Relaxed structures from a DFT study of Ag on Zr's site in Pb2ZrTiO6 (R3m)

They can include metastable forms and reference structures, such as a clean host or a free molecule. Learned potentials proposed many of the starting structures, and made any amorphous part.

A periodic cell (AgO78Pb26Ti13Zr12, charge +3), relaxed in r2SCAN:
130
Lattice="11.4679 -3.3105 4.7477 8.6009 1.6552 -9.4954 2.867 8.2762 9.4954" pbc="T T T"
O 9.884 2.578 -7.585
Ti 8.622 1.679 -6.225
O 7.254 0.69 -5.275
O 12.994 0.697 -5.282
O 10.123 0.968 -5.309
O 8.466 3.294 -5.264
Pb 11.489 3.283 -4.836
Zr 17.174 0.012 -3.861
Zr 11.47 -0.014 -3.843
Zr 8.638 4.949 -3.804
O 11.702 1.754 -2.876
O 17.359 1.766 -2.867
O 6.988 4.216 -2.855
O 18.615 -1.029 -2.831
O 15.588 -0.657 -2.757
O 5.904 1.731 -2.782
O 12.734 4.252 -2.841
O 10.003 3.887 -2.743
Pb 8.591 1.646 -2.502
Pb 14.38 1.672 -2.489
Pb 11.478 6.719 -2.449
Ti 11.619 3.367 -1.574
Ti 14.288 -1.729 -1.509
Ti 17.211 3.297 -1.495
Ti 5.671 3.362 -1.54
O 8.22 0.053 -0.607
O 10.358 1.841 -0.553
O 15.839 2.231 -0.554
O 7.421 2.729 -0.584
O 13.053 2.684 -0.562
O 12.985 7.303 -0.55
O 15.805 -2.269 -0.5
O 13.67 -0.057 -0.501
O 2.727 -0.003 -0.531
O 4.422 2.388 -0.506
O 18.681 2.566 -0.531
O 11.299 4.865 -0.479
O 17.077 4.936 -0.524
O 10.123 7.583 -0.544
Pb 5.803 0.062 -0.09
Pb 17.276 0.074 -0.09
Pb 8.599 4.872 -0.083
Pb 14.361 5.046 -0.04
Pb 11.459 9.909 -0.019
Pb 11.487 -0.017 0.136
Ag 8.652 1.595 0.673
Zr 2.901 1.657 0.923
Zr 14.324 1.718 0.893
Zr 11.446 6.59 0.886
O 9.913 0.424 1.718
O 7.018 1.123 1.744
O 8.988 3.276 1.72
O 12.597 1.011 1.837
O 5.939 -1.495 1.879
O 11.719 -1.489 1.856
O 15.731 0.598 1.899
O 4.366 0.717 1.949
O 3.015 3.424 1.929
O 14.499 3.392 1.941
O 20.217 3.407 1.91
O 7.212 5.529 1.886
O 18.631 5.613 1.928
O 12.95 5.66 1.894
O 15.656 5.885 1.918
O 11.629 8.351 1.901
O 9.896 5.819 1.96
Pb 8.566 -1.622 2.249
Pb 5.868 3.201 2.209
Pb 11.384 3.325 2.244
Pb 14.386 -1.724 2.291
Pb 17.222 3.42 2.316
Pb 14.251 8.211 2.278
Pb 8.648 8.398 2.293
Ti 5.68 -0.05 3.294
Ti 14.317 4.968 3.282
Ti 20.067 4.987 3.285
Ti 8.606 5.057 3.311
Ti 11.527 -0.005 3.356
O 10.141 -0.935 4.197
O 7.266 -0.67 4.172
O 13.001 -0.651 4.234
O 5.592 1.641 4.217
O 11.287 1.67 4.186
O 17.07 1.663 4.209
O 7.255 3.975 4.17
O 18.698 4.058 4.22
O 10.067 4.269 4.245
O 15.852 4.312 4.244
O 8.425 6.622 4.238
O 14.172 6.655 4.169
O 12.993 4.078 4.274
O 4.311 4.314 4.281
O 19.949 6.601 4.258
Pb 8.609 1.654 4.653
Pb 17.174 6.548 4.686
Pb 5.73 6.626 4.706
Pb 11.498 6.664 4.667
Pb 14.348 1.691 4.759
Zr 5.77 3.329 5.591
Zr 11.454 3.33 5.645
Zr 17.253 3.273 5.653
Zr 8.602 8.31 5.66
O 12.875 2.284 6.629
O 5.931 5.061 6.644
O 15.747 7.163 6.589
O 6.975 7.574 6.645
O 12.691 7.598 6.595
O 7.155 2.305 6.671
O 9.87 2.573 6.673
O 15.597 2.63 6.666
O 17.415 5.057 6.667
O 4.264 7.257 6.651
O 10.035 7.252 6.671
O 11.693 5.066 6.757
Pb 14.388 4.884 6.968
Pb 11.48 0.04 7.068
Pb 8.562 4.907 7.056
Ti 11.454 6.613 7.948
Ti 14.344 1.633 8.033
Ti 5.758 6.621 8.029
O 14.083 3.361 8.933
O 15.884 5.533 8.924
O 7.241 5.888 8.947
O 12.963 0.705 8.982
O 10.21 5.67 8.999
O 13.162 6.386 9.002
Pb 11.43 3.23 9.456
Zr 14.334 4.945 10.356
Zr 8.624 4.999 10.398
O 12.738 4.255 11.37

A periodic cell (AgO36Pb12Ti6Zr5, charge +3), relaxed in r2SCAN with forces of up to 0.14 eV/Å left:
60
Lattice="5.7339 -6.621 -4.7477 -2.867 8.2762 -4.7477 5.7339 6.621 4.7477" pbc="T T T"
O 4.488 1.948 -7.822
O 1.621 2.584 -7.585
Ti 2.725 1.628 -6.226
O 5.853 -1.492 -5.528
O 4.325 0.796 -5.4
O 3.031 3.316 -5.348
O 1.38 5.688 -5.338
O 7.057 5.675 -5.274
O 4.242 5.906 -5.201
Pb 5.669 3.4 -4.833
Zr 2.787 4.91 -3.888
Zr 8.608 5.009 -3.903
Zr 5.749 0.013 -3.794
O 4.246 -0.966 -2.901
O 1.355 3.861 -2.918
O 4.174 8.865 -2.852
O 1.368 9.069 -2.935
O 7.254 -0.919 -2.82
O 5.538 1.733 -2.76
O 7.1 4.022 -2.792
O 4.381 4.254 -2.795
O 2.314 6.673 -2.79
O 8.364 6.717 -2.803
Pb 5.762 -3.31 -2.485
Pb 2.816 1.533 -2.529
Pb 8.659 1.835 -2.453
Pb 5.779 6.427 -2.484
Pb 0.179 7.025 -2.218
Ti -0.045 3.333 -1.559
Ti 2.797 -1.784 -1.525
Ti 5.755 3.289 -1.498
Ti 8.54 -1.559 -1.409
Ti 2.993 8.291 -1.407
O 3.135 0.084 -0.665
O 8.727 0.01 -0.505
O 1.335 2.375 -0.51
O 7.092 2.413 -0.495
O 9.947 2.655 -0.494
O 5.842 4.977 -0.529
O 4.229 7.348 -0.503
O 1.357 7.659 -0.479
O 2.952 9.925 -0.532
O 4.226 2.662 -0.378
O 7.146 7.577 -0.424
O 4.304 12.61 -0.363
Pb 5.574 -0.028 -0.143
Pb 2.828 4.78 -0.057
Pb 8.598 4.909 -0.077
Pb 5.714 9.894 -0.044
Ag 2.825 1.576 0.686
Zr 8.541 1.629 0.931
Zr 5.691 6.536 0.944
O 2.714 3.179 1.883
O 8.424 3.391 1.95
O 4.23 5.508 1.915
O 4.348 10.689 1.899
O 7.274 5.86 1.982
O 5.519 8.305 1.968
Pb 5.317 3.202 2.151
Pb 5.721 6.619 4.614

A periodic cell (AgO36Pb12Ti6Zr5, charge -2, atomic moments summing to 1 μB), relaxed in r2SCAN with forces of up to 0.14 eV/Å left:
60
Lattice="5.7339 -6.621 -4.7477 -2.867 8.2762 -4.7477 5.7339 6.621 4.7477" pbc="T T T"
O 3.09 0.112 -7.602
O 4.178 2.591 -7.626
Ti 2.85 1.616 -6.239
O 5.616 -1.657 -5.284
O 4.456 0.976 -5.34
O 2.89 3.297 -5.307
O 7.238 5.851 -5.345
O 4.387 5.732 -5.241
O 1.476 5.921 -5.228
Pb 5.67 3.287 -4.817
Zr 5.719 -0.021 -3.875
Zr 2.834 4.913 -3.908
Zr 8.579 5.022 -3.901
O 4.102 -0.776 -2.887
O 5.878 1.766 -2.899
O 4.349 3.955 -2.902
O 1.295 4.17 -2.853
O 7.058 4.19 -2.872
O 4.208 9.142 -2.878
O 7.156 -0.866 -2.787
O 3.187 6.597 -2.815
O 1.573 8.611 -2.801
O 7.243 8.983 -2.782
Pb 6.093 -3.458 -2.56
Pb 8.561 1.639 -2.458
Pb 5.583 6.56 -2.499
Pb -0.017 6.762 -2.507
Pb 2.847 1.67 -2.326
Ti 2.953 -1.719 -1.534
Ti 8.636 -1.656 -1.495
Ti 5.761 3.301 -1.526
Ti -0.047 3.363 -1.544
Ti 2.855 8.252 -1.481
O 2.645 -0.098 -0.658
O 4.418 2.37 -0.602
O 10.033 2.438 -0.574
O 1.332 2.514 -0.643
O 7.216 2.583 -0.553
O 5.61 4.968 -0.608
O 4.468 7.549 -0.593
O 4.369 12.232 -0.602
O 8.487 0.021 -0.55
O 1.596 7.261 -0.467
O 7.339 7.327 -0.476
O 2.834 9.881 -0.534
Pb 0.289 0.191 -0.112
Pb 8.58 4.911 -0.065
Pb 5.611 9.899 -0.08
Pb 5.783 -0.018 -0.013
Pb 2.835 4.926 -0.02
Zr 5.724 6.617 0.849
Zr 8.691 1.604 0.872
Ag 3.043 1.672 0.895
O 7.105 5.528 1.848
O 4.133 5.841 1.846
O 4.308 10.599 1.825
O 8.635 3.385 1.855
O 2.73 3.558 1.914
O 5.789 8.349 1.856
Pb 5.894 3.356 2.266

A periodic cell (AgO78Pb26Ti13Zr12, charge -2, atomic moments summing to 1 μB), relaxed in r2SCAN:
130
Lattice="11.4679 -3.3105 4.7477 8.6009 1.6552 -9.4954 2.867 8.2762 9.4954" pbc="T T T"
O 9.944 2.536 -7.618
Ti 8.602 1.659 -6.215
O 7.265 0.77 -5.261
O 13.005 0.767 -5.265
O 10.142 0.928 -5.312
O 8.569 3.325 -5.303
Pb 11.471 3.31 -4.75
Zr 8.629 4.973 -3.851
Zr 11.474 0.005 -3.834
Zr 17.247 -0.024 -3.839
O 15.654 -0.777 -2.856
O 5.807 1.778 -2.874
O 11.582 1.765 -2.852
O 17.329 1.755 -2.874
O 7.031 4.213 -2.888
O 12.799 4.161 -2.854
O 18.71 -0.971 -2.82
O 12.966 -0.915 -2.843
O 10.104 4.031 -2.84
Pb 14.362 1.647 -2.425
Pb 11.51 6.65 -2.421
Pb 8.626 1.672 -2.28
Ti 14.343 -1.645 -1.479
Ti 11.52 3.335 -1.475
Ti 17.233 3.327 -1.473
Ti 5.721 3.354 -1.498
O 8.474 -0.075 -0.613
O 2.787 0.015 -0.562
O 15.846 2.4 -0.561
O 7.157 2.578 -0.644
O 12.996 2.56 -0.574
O 18.704 2.565 -0.558
O 12.968 7.397 -0.55
O 14.294 -0.002 -0.543
O 10.165 2.435 -0.524
O 4.37 2.455 -0.514
O 11.444 4.985 -0.548
O 17.128 4.959 -0.54
O 10.086 7.521 -0.543
Pb 11.411 0.009 0.028
Pb 17.209 0.021 -0.013
Pb 5.999 0.17 -0.04
Pb 8.611 4.905 0.019
Pb 14.381 5.022 -0.029
Zr 2.945 1.66 0.907
Zr 14.347 1.679 0.886
Zr 11.487 6.65 0.89
Ag 8.749 1.701 0.955
O 11.77 -1.646 1.949
O 5.927 -1.522 1.907
O 4.377 0.704 1.949
O 15.811 0.727 1.887
O 12.791 0.893 1.897
O 7.017 0.956 1.906
O 2.953 3.425 1.905
O 14.411 3.436 1.875
O 20.16 3.412 1.892
O 8.452 3.615 1.942
O 12.975 5.689 1.878
O 18.694 5.664 1.87
O 9.971 5.819 1.912
O 15.677 5.834 1.889
O 7.271 5.906 1.935
O 11.642 8.381 1.918
O 10.163 0.367 1.957
Pb 6.039 3.178 2.244
Pb 14.291 -1.634 2.327
Pb 8.629 -1.516 2.3
Pb 11.571 3.355 2.332
Pb 17.287 3.378 2.31
Pb 8.542 8.2 2.316
Pb 14.305 8.317 2.33
Ti 5.751 0 3.281
Ti 11.489 -0.003 3.285
Ti 8.638 4.978 3.286
Ti 14.374 4.994 3.252
Ti 20.1 5.003 3.273
O 7.299 -0.707 4.191
O 13.036 -0.733 4.207
O 5.728 1.671 4.209
O 11.406 1.661 4.19
O 17.17 1.698 4.213
O 12.947 4.077 4.156
O 18.666 4.124 4.171
O 10.102 4.221 4.199
O 15.816 4.24 4.187
O 14.286 6.645 4.186
O 20.011 6.623 4.211
O 8.587 6.678 4.2
O 10.183 -0.97 4.279
O 4.319 4.238 4.276
O 7.196 4.178 4.254
Pb 11.532 -3.25 4.729
Pb 14.338 1.623 4.744
Pb 5.787 6.57 4.725
Pb 11.45 6.632 4.73
Pb 17.221 6.632 4.734
Pb 8.603 1.612 4.752
Zr 5.753 3.316 5.636
Zr 11.482 3.303 5.641
Zr 17.21 3.319 5.633
Zr 8.617 8.295 5.65
O 7.231 2.342 6.633
O 12.956 2.362 6.62
O 9.92 2.525 6.642
O 11.603 5.056 6.62
O 17.273 5.114 6.603
O 4.376 7.261 6.618
O 10.07 7.28 6.623
O 7.071 7.44 6.637
O 12.79 7.471 6.641
O 15.642 2.557 6.654
O 5.851 5.039 6.679
Pb 11.546 0.005 7.074
Pb 14.389 4.907 7.077
Pb 8.608 4.992 7.07
Ti 14.401 1.629 8.023
Ti 5.777 6.636 8.019
Ti 11.51 6.587 8.001
O 12.956 0.773 8.939
O 14.265 3.318 8.921
O 10.09 5.68 8.921
O 15.835 5.706 8.93
O 18.689 5.842 8.92
O 7.219 5.84 8.951
O 12.974 5.875 8.987
Pb 11.493 3.312 9.484
Zr 14.375 4.945 10.391
Zr 8.638 5.026 10.39
O 12.809 4.149 11.394

A periodic cell (AgO36Pb12Ti6Zr5, charge -2, atomic moments summing to 1 μB), relaxed in r2SCAN with forces of up to 0.21 eV/Å left:
60
Lattice="5.7339 -6.621 -4.7477 -2.867 8.2762 -4.7477 5.7339 6.621 4.7477" pbc="T T T"
O 3.059 0.134 -7.646
O 4.108 2.663 -7.56
Ti 2.855 1.648 -6.211
O 4.394 0.959 -5.325
O 4.351 5.688 -5.28
O 7.181 5.84 -5.343
O 5.636 -1.665 -5.248
O 2.743 3.276 -5.249
O 1.441 5.917 -5.202
Pb 5.752 3.332 -4.799
Zr 5.673 -0.004 -3.882
Zr 2.877 4.933 -3.885
Zr 8.595 5.017 -3.909
O 4.104 -0.785 -2.854
O 5.903 1.793 -2.906
O 4.318 3.932 -2.852
O 7.016 4.243 -2.891
O 1.515 8.496 -2.877
O 4.129 9.221 -2.878
O 7.143 -0.761 -2.767
O 1.28 4.247 -2.842
O 3.219 6.626 -2.821
O 7.18 8.969 -2.777
Pb 6.034 -3.404 -2.556
Pb 8.45 1.572 -2.486
Pb 5.693 6.609 -2.47
Pb -0.007 6.658 -2.52
Pb 2.829 1.675 -2.25
Ti 2.932 -1.695 -1.52
Ti 8.635 -1.642 -1.503
Ti -0.067 3.336 -1.519
Ti 5.724 3.318 -1.504
Ti 2.858 8.249 -1.495
O 2.622 -0.108 -0.63
O 1.364 2.561 -0.623
O 7.23 2.617 -0.57
O 5.609 4.977 -0.59
O 4.42 7.575 -0.579
O 2.696 9.881 -0.566
O 4.343 12.218 -0.615
O 8.445 0.013 -0.526
O 4.444 2.353 -0.537
O 10.064 2.424 -0.54
O 1.564 7.267 -0.49
O 7.273 7.303 -0.533
Pb 0.287 0.201 -0.052
Pb 2.771 4.938 -0.076
Pb 8.528 4.93 -0.067
Pb 5.724 -0.039 -0.04
Pb 5.735 9.949 -0.036
Zr 8.664 1.613 0.861
Zr 5.694 6.634 0.869
Ag 3.107 1.723 1.109
O 2.617 3.653 1.843
O 7.103 5.559 1.836
O 4.305 10.624 1.844
O 8.592 3.395 1.851
O 4.111 5.878 1.874
O 5.855 8.38 1.858
Pb 5.938 3.327 2.239

A periodic cell (AgO78Pb26Ti13Zr12, atomic moments summing to 1 μB), relaxed in r2SCAN:
130
Lattice="11.4679 -3.3105 4.7477 8.6009 1.6552 -9.4954 2.867 8.2762 9.4954" pbc="T T T"
O 9.962 2.429 -7.593
Ti 8.65 1.659 -6.234
O 7.162 0.835 -5.324
O 10.018 0.806 -5.285
O 12.885 0.831 -5.317
O 15.733 0.795 -5.28
O 8.61 3.318 -5.324
Pb 11.494 3.328 -4.783
Zr 11.498 0.003 -3.86
Zr 17.22 0.031 -3.897
Zr 8.605 4.963 -3.851
O 13.016 -0.889 -2.864
O 15.727 -0.896 -2.857
O 18.713 -0.89 -2.875
O 5.701 1.758 -2.851
O 11.533 1.759 -2.892
O 17.196 1.768 -2.855
O 10.147 4.079 -2.899
O 12.835 4.109 -2.897
O 7.099 4.059 -2.846
Pb 8.646 1.685 -2.414
Pb 14.384 1.672 -2.416
Pb 11.423 6.702 -2.431
Ti 14.342 -1.634 -1.476
Ti 17.212 3.31 -1.491
Ti 5.7 3.352 -1.506
Ti 11.532 3.356 -1.529
O 10.116 2.476 -0.671
O 2.862 0.018 -0.563
O 8.612 0.024 -0.579
O 14.374 0.022 -0.56
O 4.289 2.478 -0.572
O 12.955 2.512 -0.573
O 18.659 2.491 -0.564
O 11.491 4.984 -0.568
O 17.224 4.983 -0.573
O 10.077 7.479 -0.565
O 7.179 2.501 -0.535
O 15.795 2.482 -0.539
O 12.904 7.48 -0.55
Pb 11.351 0.111 -0.062
Pb 5.809 0.015 -0.018
Pb 17.193 0.028 -0.031
Pb 8.591 4.875 -0.034
Pb 14.35 4.955 -0.001
Pb 11.479 9.867 -0.014
Ag 8.557 1.664 0.746
Zr 2.894 1.645 0.911
Zr 14.304 1.657 0.908
Zr 11.459 6.593 0.896
O 10.031 0.837 1.78
O 8.75 3.349 1.802
O 11.391 -1.49 1.897
O 7.116 0.562 1.876
O 4.428 0.822 1.901
O 12.739 0.824 1.879
O 15.857 0.788 1.897
O 2.892 3.421 1.876
O 14.379 3.415 1.892
O 20.124 3.398 1.88
O 7.231 5.624 1.88
O 9.928 5.718 1.888
O 18.715 5.697 1.894
O 13.014 5.771 1.888
O 15.707 5.751 1.876
O 11.456 8.368 1.88
Pb 8.612 -1.386 2.244
Pb 11.216 3.193 2.236
Pb 14.473 -1.776 2.31
Pb 5.741 3.357 2.316
Pb 17.183 3.399 2.323
Pb 14.401 8.19 2.303
Pb 8.643 8.459 2.29
Ti 5.713 0.012 3.29
Ti 11.551 -0.028 3.294
Ti 14.307 4.943 3.267
Ti 8.594 5.046 3.288
Ti 20.081 5.007 3.27
O 12.881 -0.809 4.24
O 9.994 -0.748 4.163
O 5.761 1.658 4.197
O 11.427 1.677 4.165
O 17.184 1.651 4.198
O 7.2 4.099 4.172
O 10.033 4.149 4.181
O 15.793 4.144 4.184
O 18.651 4.128 4.19
O 4.337 4.158 4.156
O 12.936 4.173 4.244
O 8.577 6.617 4.218
O 14.35 6.633 4.168
O 20.083 6.593 4.235
Pb 8.629 1.683 4.693
Pb 14.373 1.691 4.744
Pb 11.524 6.644 4.71
Pb 17.246 6.634 4.726
Pb 5.684 6.697 4.731
Zr 5.759 3.345 5.624
Zr 11.474 3.318 5.612
Zr 17.24 3.329 5.638
Zr 8.631 8.295 5.629
O 9.949 2.449 6.619
O 12.986 2.437 6.631
O 15.687 2.458 6.616
O 5.774 5.107 6.617
O 4.365 7.428 6.637
O 10.144 7.419 6.625
O 12.838 7.394 6.629
O 7.05 7.502 6.631
O 7.258 2.467 6.652
O 11.462 5.074 6.654
O 17.237 5.058 6.653
Pb 11.476 0.004 7.078
Pb 8.585 4.919 7.075
Pb 14.366 4.978 7.075
Ti 14.335 1.676 8.005
Ti 5.741 6.611 8.018
Ti 11.461 6.592 7.971
O 12.92 0.828 8.929
O 14.345 3.323 8.942
O 7.171 5.789 8.923
O 10.035 5.834 8.95
O 12.912 5.809 8.926
O 15.794 5.783 8.949
O 18.656 5.827 8.942
Pb 11.497 3.288 9.49
Zr 8.634 4.974 10.387
Zr 14.314 5.032 10.397
O 12.837 4.069 11.376
O 8.526 6.713 11.393

A periodic cell (AgO78Pb26Ti13Zr12, atomic moments summing to 1 μB), relaxed in r2SCAN:
130
Lattice="11.4679 -3.3105 4.7477 8.6009 1.6552 -9.4954 2.867 8.2762 9.4954" pbc="T T T"
O 9.901 2.492 -7.61
Ti 8.642 1.676 -6.238
O 12.939 0.738 -5.317
O 7.207 0.772 -5.312
O 10.064 0.87 -5.3
O 8.539 3.318 -5.319
Pb 11.539 3.33 -4.8
Zr 11.504 0.002 -3.854
Zr 17.223 0.032 -3.883
Zr 8.621 4.968 -3.854
O 18.655 -0.987 -2.87
O 12.987 -0.936 -2.853
O 15.698 -0.869 -2.883
O 5.766 1.764 -2.854
O 11.637 1.776 -2.908
O 10.118 4.035 -2.882
O 7.074 4.119 -2.86
O 12.806 4.191 -2.872
O 17.279 1.755 -2.843
Pb 8.63 1.687 -2.417
Pb 14.376 1.68 -2.426
Pb 11.464 6.658 -2.433
Ti 14.343 -1.636 -1.482
Ti 5.703 3.349 -1.513
Ti 11.533 3.347 -1.534
Ti 17.214 3.313 -1.489
O 10.169 2.4 -0.672
O 2.804 0.012 -0.561
O 14.342 0.009 -0.56
O 18.688 2.549 -0.554
O 7.242 2.568 -0.572
O 12.994 2.551 -0.573
O 11.43 4.978 -0.564
O 17.156 4.981 -0.568
O 12.937 7.414 -0.551
O 10.091 7.532 -0.551
O 8.518 0.008 -0.532
O 4.351 2.421 -0.546
O 15.833 2.434 -0.535
Pb 11.346 0.083 -0.056
Pb 8.597 4.856 -0.055
Pb 5.794 0.033 -0.024
Pb 17.215 0.042 -0.037
Pb 14.366 4.965 -0.007
Pb 11.478 9.861 -0.025
Ag 8.569 1.633 0.744
Zr 2.881 1.649 0.906
Zr 14.316 1.652 0.9
Zr 11.46 6.584 0.904
O 10.043 0.806 1.802
O 8.754 3.323 1.777
O 11.434 -1.515 1.896
O 4.315 0.698 1.922
O 15.832 0.739 1.916
O 12.744 0.839 1.878
O 6.871 0.968 1.876
O 2.923 3.419 1.887
O 14.455 3.41 1.887
O 20.184 3.409 1.894
O 7.239 5.612 1.885
O 9.918 5.728 1.898
O 12.994 5.714 1.888
O 18.693 5.657 1.879
O 15.691 5.81 1.889
O 11.538 8.352 1.888
Pb 11.214 3.17 2.223
Pb 14.45 -1.755 2.308
Pb 8.695 -1.597 2.298
Pb 5.874 3.214 2.263
Pb 17.161 3.397 2.315
Pb 14.364 8.227 2.308
Pb 8.638 8.457 2.281
Ti 5.734 -0.02 3.283
Ti 11.547 -0.03 3.285
Ti 14.304 4.949 3.266
Ti 8.598 5.047 3.287
Ti 20.079 4.974 3.259
O 10.059 -0.836 4.178
O 12.926 -0.769 4.214
O 7.211 -0.747 4.189
O 5.617 1.64 4.23
O 11.392 1.657 4.177
O 17.163 1.655 4.197
O 7.228 4.023 4.153
O 12.973 4.106 4.241
O 18.674 4.122 4.207
O 4.329 4.219 4.21
O 10.043 4.152 4.166
O 15.823 4.189 4.185
O 8.54 6.591 4.247
O 14.282 6.622 4.197
O 20.035 6.644 4.159
Pb 8.643 1.677 4.691
Pb 14.344 1.701 4.744
Pb 17.224 6.579 4.717
Pb 5.701 6.676 4.73
Pb 11.52 6.683 4.716
Zr 5.769 3.338 5.612
Zr 11.475 3.331 5.6
Zr 17.243 3.299 5.643
Zr 8.629 8.298 5.634
O 7.228 2.388 6.643
O 12.936 2.384 6.625
O 9.926 2.505 6.627
O 15.633 2.536 6.621
O 17.263 5.048 6.642
O 5.841 5.099 6.621
O 11.525 5.092 6.635
O 4.341 7.366 6.633
O 10.105 7.379 6.646
O 7.026 7.538 6.63
O 12.79 7.497 6.642
Pb 11.508 0.067 7.07
Pb 8.605 4.928 7.072
Pb 14.39 4.931 7.055
Ti 14.376 1.653 8.008
Ti 5.746 6.609 8.016
Ti 11.472 6.59 7.976
O 12.933 0.8 8.929
O 14.288 3.333 8.929
O 10.075 5.747 8.924
O 7.203 5.848 8.935
O 12.939 5.865 8.924
O 18.695 5.852 8.921
O 15.834 5.739 8.955
Pb 11.498 3.286 9.466
Zr 8.636 4.986 10.387
Zr 14.332 5.004 10.375
O 12.788 4.162 11.365
O 8.692 6.736 11.383

A periodic cell (AgO78Pb26Ti13Zr12, charge +4, atomic moments summing to 0.9 μB), relaxed in r2SCAN:
130
Lattice="11.4679 -3.3105 4.7477 8.6009 1.6552 -9.4954 2.867 8.2762 9.4954" pbc="T T T"
O 9.919 2.493 -7.569
Ti 8.585 1.635 -6.208
O 7.186 0.743 -5.302
O 10.057 0.849 -5.274
O 8.492 3.277 -5.298
O 13.018 0.692 -5.2
Pb 11.381 3.33 -4.791
Zr 11.456 -0.006 -3.855
Zr 17.217 0.048 -3.89
Zr 8.609 5.017 -3.901
O 12.919 -1.047 -2.856
O 18.646 -1.02 -2.876
O 15.676 -0.842 -2.865
O 5.747 1.736 -2.875
O 7.003 4.19 -2.902
O 12.689 4.18 -2.893
O 17.326 1.722 -2.8
O 9.959 3.898 -2.791
O 11.492 1.671 -2.736
Pb 11.573 6.761 -2.46
Pb 8.691 1.734 -2.41
Pb 14.399 1.706 -2.423
Ti 14.317 -1.639 -1.465
Ti 17.184 3.305 -1.473
Ti 5.718 3.385 -1.539
Ti 11.522 3.367 -1.527
O 7.298 2.578 -0.707
O 12.981 2.59 -0.58
O 18.751 2.568 -0.597
O 11.335 4.988 -0.583
O 8.641 -0.16 -0.487
O 2.832 -0.049 -0.511
O 14.229 -0.018 -0.534
O 4.451 2.309 -0.546
O 15.87 2.334 -0.467
O 17.156 4.919 -0.512
Pb 8.632 5.166 -0.462
O 12.93 7.379 -0.516
O 10.057 7.544 -0.494
O 10.146 2.389 -0.383
Pb 11.337 0.186 -0.177
Pb 17.23 0.02 -0.058
Pb 5.939 0.236 -0.108
Pb 14.398 5.015 -0.048
Pb 11.444 9.779 -0.017
Zr 2.869 1.495 0.848
Ag 8.511 2.03 0.827
Zr 14.315 1.641 0.9
Zr 11.366 6.517 0.916
O 11.294 -1.402 1.848
O 12.592 0.933 1.838
O 6.869 1.468 1.806
O 3.327 3.336 1.842
O 7.205 4.318 1.765
O 9.776 5.569 1.825
O 5.983 -1.445 1.908
O 14.416 3.402 1.901
O 18.634 5.605 1.91
O 12.961 5.734 1.907
O 15.692 5.803 1.88
O 11.586 8.305 1.901
O 15.722 0.658 1.968
O 4.416 0.753 1.955
O 20.192 3.334 2.008
Pb 14.618 -1.775 2.241
Pb 11.458 3.163 2.227
Pb 17.199 3.516 2.181
O 7.029 5.695 2.228
Pb 8.703 -1.577 2.288
O 9.643 1.438 2.333
Pb 14.094 8.099 2.257
Pb 8.515 8.511 2.258
Pb 5.432 3.008 2.435
Ti 14.301 4.936 3.245
Ti 20.067 5.019 3.239
Ti 5.657 -0.108 3.308
Ti 11.612 -0.073 3.316
Ti 8.649 4.982 3.376
O 10.112 4.069 4.104
O 4.57 4.243 4.051
O 10.106 -0.846 4.21
O 13.016 -0.754 4.234
O 7.291 -0.559 4.174
O 11.443 1.592 4.226
O 17.069 1.628 4.229
O 5.549 1.663 4.209
O 1.636 3.914 4.226
O 18.735 4.006 4.246
O 15.851 4.257 4.17
O 14.243 6.605 4.177
O 19.965 6.664 4.164
O 13.003 4.049 4.26
O 8.593 6.501 4.339
O 7.449 3.79 4.368
Pb 8.717 1.674 4.558
Pb 14.439 1.582 4.679
Pb 11.511 6.553 4.746
Pb 17.181 6.602 4.73
Pb 5.658 6.698 4.71
Zr 11.537 3.228 5.603
Zr 17.105 3.354 5.557
Zr 8.655 8.248 5.64
Zr 5.804 3.298 5.679
O 9.81 2.508 6.533
O 15.566 2.579 6.597
O 11.423 4.963 6.593
O 17.331 5.017 6.648
O 5.742 5.065 6.639
O 12.845 7.291 6.644
O 12.919 2.193 6.719
O 10.097 7.318 6.708
O 4.3 7.382 6.694
O 7.027 7.513 6.668
O 7.078 2.243 6.798
Pb 11.409 -0.031 7.046
Pb 8.78 4.912 7.025
Pb 14.352 5.084 7.029
Ti 14.34 1.726 8.008
Ti 5.778 6.574 8.026
Ti 11.489 6.62 8.02
O 12.927 5.662 8.904
O 18.657 5.82 8.945
O 10.116 5.607 8.967
O 15.805 5.697 8.962
O 7.197 5.804 8.971
O 14.336 3.206 9.064
Pb 11.465 3.471 9.419
Zr 8.61 5.069 10.39
Zr 14.334 5.061 10.408
O 12.75 4.19 11.396

A periodic cell (AgO36Pb12Ti6Zr5, charge +4, atomic moments summing to 0.9 μB), relaxed in r2SCAN with forces of up to 0.23 eV/Å left:
60
Lattice="5.7339 -6.621 -4.7477 -2.867 8.2762 -4.7477 5.7339 6.621 4.7477" pbc="T T T"
O 4.127 2.35 -7.601
O 1.512 2.765 -7.509
Pb 2.886 4.66 -7.141
Ti 2.888 1.569 -6.184
O 1.388 5.589 -5.416
O 7.107 5.626 -5.363
O 5.867 -1.612 -5.324
O 4.169 0.723 -5.203
O 3.007 3.318 -5.221
O 4.286 5.959 -5.136
Pb 5.812 3.18 -4.999
Pb 0.062 3.322 -4.885
Zr 5.775 -0.025 -3.853
Zr 8.606 5.039 -3.857
Zr 2.899 4.93 -3.802
O 7.035 3.985 -2.992
O 7.441 -0.755 -2.854
O 1.256 4.09 -2.945
O 2.505 6.83 -2.907
O 8.05 -3.357 -2.801
O 4.321 -1.087 -2.834
O 1.633 -0.641 -2.764
O 5.523 1.711 -2.809
O 8.325 6.723 -2.777
O 4.318 8.756 -2.846
Pb 2.779 1.648 -2.541
Pb 8.699 1.719 -2.531
O 4.229 4.111 -2.543
Pb 0.089 6.526 -2.49
Pb 5.825 6.611 -2.495
Ti 5.893 3.362 -1.672
Ti 2.961 -1.564 -1.494
Ti -0.048 3.327 -1.514
Ti 3.001 8.167 -1.476
Ti 8.553 -1.641 -1.429
O 1.333 2.401 -0.766
O 2.903 10 -0.8
O 7.175 2.368 -0.698
O 6.002 4.93 -0.58
O 1.293 7.685 -0.616
O 8.804 -0.028 -0.548
O 7.054 7.615 -0.509
O 4.202 12.584 -0.516
O 3.146 -0.076 -0.396
O 9.982 2.6 -0.449
O 4.139 7.241 -0.448
Pb 5.77 -0.125 -0.226
Pb 0.012 0.237 -0.129
Pb 8.631 4.912 -0.093
Pb 2.792 4.722 -0.023
O 4.338 2.484 0.091
Zr 8.473 1.65 0.844
Ag 2.767 1.539 0.945
Zr 5.779 6.575 0.858
O 5.209 2.04 1.129
O 8.004 3.401 1.892
O 4.496 5.196 1.853
O 5.496 8.287 1.897
O 4.267 10.728 1.921
Pb 5.86 3.583 2.525
